First-principles data

At the DFT (PBE) level, tetragonal Br1 Fe1 O3 Sr2 in #129 shows an atomic volume of 18.3 Å3/atom. Experiment gives it a volume of 16.72 Å³/atom (diffraction).